Computed values

r2SCAN meta-GGA gives Pb3SSe2 (P-3m1) (-0.75% biaxial strain in the (0001) plane) a strain perpendicular to the (0001) plane of 0.774 %. r2SCAN meta-GGA predicts that ZnTiF6 (R-3, #148) (remark: doubtful) has an electron effective mass of 5.71 m₀. MACE-MPA-0 (machine-learned potential) predicts that Pd8Al (I4/mmm, #139) has a cell volume per atom of 15.2 Å3/atom. SevenNet-0 (machine-learned potential) predicts that Ti3VO8 (Immm) (-1.5% biaxial strain in the (100) plane) has an E(ε) − E(0) of 4.033 meV/atom and an average in-plane stress (tensile positive) of -4.336 GPa. DFT (PBEsol) predicts that SrIr2P2 (I4/mmm, #139) has a calculated energy band gap of 0.00 eV. MACE-MPA-0+D3(BJ) (machine-learned potential) predicts that SrAg2SiO3Se (P1) has a formation energy per atom of -1.70 eV per atom. TPSS predicts that Mo2V2C3 (R3m, #160) (at 16 GPa) has a mean density of states in a window of roughly ±0.2 eV centred on EF of 0.563 states/eV per atom. PET-OMat-S (machine-learned potential) gives CaHfN2 (Pmmn, #59) a lowest ω_opt(Γ) (< 0 if imaginary) of -42.24 1/cm. MGGAC predicts that an ultrathin sheet of ordered MoSSe0.5Te0.5 has an electron effective mass of 0.57 m₀. PET-OMat-S (machine-learned potential) predicts that Hf2FeSi2 (C2/m, #12) has a G_VRH of 105.0 GPa, a Young's modulus (Voigt–Reuss–Hill average) of 261.1 GPa, a Poisson's ratio (Hill) of 0.243, a polycrystalline P-wave velocity of 5.577 km/s, a transverse elastic wave velocity in the polycrystal of 3.248 km/s and a Debye temperature derived from elastic moduli of 428.9 K. DFT (PBEsol) predicts that SiCP2 (P21, #4) has a formation energy per atom of 0.38 eV per atom. LAK gives B2 PdAl (Pm-3m) (+0.8% biaxial strain in the (001) plane) a mean density of states in a window of roughly ±0.2 eV centred on EF of 0.310 states/eV per atom and an average Fermi velocity of 10.80 10⁵ m/s. r2SCAN meta-GGA gives C6H16I2N2Pd (C2/c, #15) (remark: doubtful) a direction-averaged hole mass mh (harmonic mean) of 2.444 m₀. N12 predicts that Y2Ni3ZnGe4 (P-4m2, #115) (at 4 GPa) has a mean density of states in a window of roughly ±0.2 eV centred on EF of 0.363 states/eV per atom. r2SCAN+D4 predicts that C7H6N4S (P-1, #2) (at 1.5 GPa) has a cell volume per atom of 9.7 Å3/atom. In the lab, C7H6N4S (P-1) at ambient pressure shows a volume of 11.13 Å³/atom (100 K, diffraction). HSE06 hybrid DFT predicts that MnSe (P63/mmc, #194) (spins up-up-down-down) has a largest local spin magnetic moment μ_spin of 4.322 μ_B.